According to GGA-PBEsol, BaSrIn4S4Se4 in C222 (at 4 GPa) has an average volume per atom of 25.3 Å^3/atom. According to r²SCAN, Au$_3$AgTa$_6$ in Amm2, #38 has a lowest ω$_{opt}$(Γ) (< 0 if imaginary) of 54.92 cm^-1. At the PET-MAD-S 1.6 (machine-learned potential) level, Hf$_3$Sr$_2$S$_8$ in C2/m, #12 (at 4 GPa) shows an average volume per atom of 23.9 Å^3/atom. At the RS-DDH level, GaYF$_6$ in Fm$\bar{3}$m, #225 shows a computed direct gap E$_g$,dir of 12.08 eV. According to HSE, TaIrGe in F-43m (on the lattice of TaIrSi) has a computed energy gap of 1.63 eV. When unstrained TaIrGe (cubic half-Heusler (LiAlSi-type), F-43m) is measured, the band gap is 1.64 eV (ceramic, 300 K, UV-vis diffuse reflectance). According to PET-OMat-S (machine-learned potential), KCaBr3 in Cmcm (-1.5% biaxial strain in the (001) plane) has an E$_{strain}$ of 1.562 meV atom⁻¹ and an average in-plane stress (σ$_{xx}$ + σ$_{yy}$)/2 (tensile > 0) of -0.513 GPa. At the r²SCAN level, ordered CsO$_4$I$_{0.5}$Br$_{0.5}$ in I$\bar{4}$m2, #119 (+1% equibiaxial strain in (001)) shows an E$_{strain}$ of 0.396 meV atom⁻¹ and an average in-plane stress (σ$_{xx}$ + σ$_{yy}$)/2 (tensile > 0) of 0.295 GPa. According to r²SCAN+SOC, ordered SnSe$_{0.25}$Te$_{0.75}$ in Pmmm, #47 (remark: doubtful: it includes the strain energy of another functional's geometry) has a heat of formation of -0.27 eV atom⁻¹. According to LDA, Ir$_2$SrGe$_2$ in Fmmm, #69 has a density of states within about 0.4 eV of the Fermi energy of 0.290 states/eV per atom. According to LDA, hafnium monoboride in Pnma, #62 (lattice fixed to that of TiB) has a density of states within about 0.2 eV of the Fermi energy of 0.499 states/eV per atom. At the GGA-PBEsol level, Zr$_2$HfSiO$_8$ in I$\bar{4}$2m, #121 (at 5 GPa) shows a lowest ω$_{opt}$(Γ) (< 0 if imaginary) of 131.1 cm^-1, an average electronic part of the relative permittivity of 4.933, a n$_∞$ (orientational average) of 2.221 and a birefringence n$_∥$ − n$_⊥$ relative to the optic axis of -0.078. According to HSE, Ga4InN5 in Immm has a computed energy gap of 1.68 eV. In the lab, Ga4InN5 (alloy, P63mc) shows a band gap of 2.66 eV (film, 45 nm, band-edge photoluminescence peak). At the PET-OMat-S (machine-learned potential) level, In$_2$Ti$_3$Mg$_3$ in Amm2, #38 shows a bulk modulus K of 62 GPa. According to RPA@PBEsol, CuSc2O in R3m (remark: doubtful: it includes the strain energy of another functional's geometry) has a heat of formation of -1.47 eV atom⁻¹. According to CHGNet 0.3.0 (machine-learned potential), ordered Mg$_{0.2}$Hg$_{0.8}$S$_{0.8}$Se$_{0.2}$ in R3m, #160 (+1.6% equibiaxial strain in (0001)) has a lowest ω$_{opt}$(Γ) (< 0 if imaginary) of 15.22 cm^-1. At the EAM (force field) level, AgPt$_6$Mg in Fm$\bar{3}$m, #225 shows a bulk modulus K of 240 GPa. According to r²SCAN, KBrF in I4/mmm, #139 has a unit cell dimension a of 3.842 Å, a lattice parameter c of 19.37 Å, a ρ$_{calc}$ of 3.206 g/cm3, a mean nearest-neighbour distance of 2.486 Å and a K–neighbour distance averaged over the 5 closest atoms of 2.704 Å. According to r²SCAN, scandium(III) telluride in C2/c, #15 has an average volume per atom of 30.4 Å^3/atom. In experiments on Sc2Te3 (Fddd), the volume is 29.41 Å³/atom (298 K, diffraction). At the HSE level, PbCdTeO$_6$ in P312, #149 (lattice fixed to that of CdSnTeO$_6$) shows a computed direct gap E$_g$,dir of 2.965 eV. According to PET-OMat-S (machine-learned potential), Ba4Zn3AgGe4 in I-42m has a lowest ω$_{opt}$(Γ) (< 0 if imaginary) of 41.58 cm^-1. At the r²SCAN level, NiAs-type MgTe in P63/mmc (+4.5% shear strain between [1-100] and [11-20]) shows an ε(0) of 18.7. In experiments on unstrained MgTe (β, wurtzite, P63mc), the static permittivity is 6.1. At the r²SCAN+D3(BJ)-ATM level, Zn$_2$CdCaS$_4$ in Amm2, #38 shows a m$_e$* of 0.20 m_e. At the r²SCAN level, potassium germyl in P2$_1$/m, #11 shows an ε(0) of 6.8. According to GGA-PBEsol, SnGeSi in P$\bar{3}$m1, #164 (+4.5% equibiaxial strain in (0001)) has a density of states within about 0.2 eV of the Fermi energy of 0.082 states/eV per atom, an E$_{strain}$ of 40.40 meV atom⁻¹ and an average in-plane stress (σ$_{xx}$ + σ$_{yy}$)/2 (tensile > 0) of 5.292 GPa. At the PBEsol+D3(BJ) level, KCu2BiCl6 in R-3 (remark: doubtful: it relaxed to a cell whose proportions differ from the given one's by over 8%) shows a computed energy gap of 2.04 eV. According to r²SCAN, Ga3AlP4 in P3m1 (remark: doubtful) has a c-axis lattice thermal conductivity at 300 K of 50.01 W/mK. At the PET-MAD-S 1.6 (machine-learned potential) level, ScIn2S4 in Imma shows a heat of formation of -1.22 eV atom⁻¹. At the GGA-PBEsol level, Ge$_3$C in P6$_3$mc, #186 shows an average volume per atom of 17.0 Å^3/atom. According to r²SCAN+rVV10, tetragonal strontium titanate (sheared by +1.2% between the [110] and [001] axes) has an E$_{strain}$ of 0.542 meV atom⁻¹ and a τ of 1.254 GPa. At the LAK level, NbAlPb$_2$O$_6$ in Fm$\bar{3}$m, #225 (remark: doubtful) shows a m$_e$* of 1.46 m_e. At the r²SCAN level, GaCoMn$_2$ in F$\bar{4}$3m, #216 (+2.4% equibiaxial strain in (001)) shows an average volume per atom of 12.9 Å^3/atom. At the MACE-MPA-0 (machine-learned potential) level, V5Pd in Cmmm (at 3 GPa) shows a lowest ω$_{opt}$(Γ) (< 0 if imaginary) of 112.3 cm^-1.